{"formula": "Pt3Ni2CuAl6", "sg": "Cmmm", "xc": "PET-OMat-S (machine-learned potential)", "average volume per atom [Å³ per atom]": 14}
{"formula": "NaBaVF6", "sg": "P312", "case": "(0001)-plane biaxial strain: -1%", "xc": "SevenNet-l3i5 (machine-learned potential)", "average volume per atom [Å³ per atom]": 17}
{"formula": "TaAg", "sg": "P4/nmm", "xc": "r2SCAN", "average volume per atom [Å³ per atom]": 18}
{"formula": "SrEu4Mg", "sg": "P4/mmm", "xc": "PBEsol", "average volume per atom [Å³ per atom]": 38}
{"formula": "TiNiAl6", "sg": "C2", "xc": "MEAM (force field)", "average volume per atom [Å³ per atom]": 15}
{"formula": "Na2PbSiSe4", "sg": "I-42m", "xc": "HSE06", "average volume per atom [Å³ per atom]": 31}
{"formula": "IrCu4Ag", "sg": "P3m1", "xc": "HISS", "average volume per atom [Å³ per atom]": 13}
{"formula": "GaAl4As4Sb", "sg": "Imm2", "case": "(001)-plane biaxial strain: +1.5%", "xc": "PBEsol", "average volume per atom [Å³ per atom]": 24}
{"formula": "Ca2Co3Au", "sg": "R-3m", "xc": "LDA", "average volume per atom [Å³ per atom]": 15}
{"formula": "TaIrO4", "sg": "Pmn21", "xc": "r2SCAN", "average volume per atom [Å³ per atom]": 11}
{"formula": "zinc metasilicate", "sg": "Ibam", "case": "-1% axial strain in the [001] direction", "xc": "r2SCAN", "average volume per atom [Å³ per atom]": 14, "lab value": "unstrained ZnSiO3 (C2/c): volume = 11.05 Å³/atom (diffraction)"}
{"formula": "Cu3Al5", "sg": "C2/m", "case": "at a pressure of 16 GPa", "xc": "PBEsol", "average volume per atom [Å³ per atom]": 13}